According to PET-OMat-S (machine-learned potential), ordered Zr0.5Ti0.5Zn2 (F-43m) (+2.25% biaxial strain parallel to (001)) (remark: without LO-TO splitting) has a highest Γ-point phonon frequency of 274 cm^-1.

According to PBEsol, Ge2LaRu2Sr (P4mm) (remark: without LO-TO splitting) has a highest Γ-point phonon frequency of 257 cm^-1.

At the PET-MAD-S 1.6 (machine-learned potential) level, BaNa4Sb2 (R-3m) (remark: without LO-TO splitting) shows a highest Γ-point phonon frequency of 202 cm^-1.

According to HISS, δ′-NNb (P6_3/mmc) (uniaxial strain ∥ [1-100]: +1.5%) (remark: without LO-TO splitting) has a highest Γ-point phonon frequency of 716 cm^-1.

As measured, MnS2 (pyrite, Pa-3) has a highest zone-centre phonon of 480 cm⁻¹ (powder, Raman scattering in diamond anvil cell). According to LDA, MnS2 (R-3m) (remark: without LO-TO splitting) has a highest Γ-point phonon frequency of 363 cm^-1.

According to r2SCAN, AlO6Pb2Ta (Fm-3m) (external pressure of 4.5 GPa) (remark: without LO-TO splitting) has a highest Γ-point phonon frequency of 862 cm^-1.

According to r2SCAN+D3(BJ), BSeF (P3m1) (remark: without LO-TO splitting) has a highest Γ-point phonon frequency of 1207 cm^-1.

In experiments on unstrained O3SrTi (cubic perovskite, Pm-3m), the highest zone-centre phonon is 546.1 cm⁻¹ (single crystal, 300 K, FTIR reflectivity). According to r2SCAN, cubic O3SrTi (Pm-3m) (+3.38% shear deformation between [110] and [001]) (remark: without LO-TO splitting) has a highest Γ-point phonon frequency of 550 cm^-1.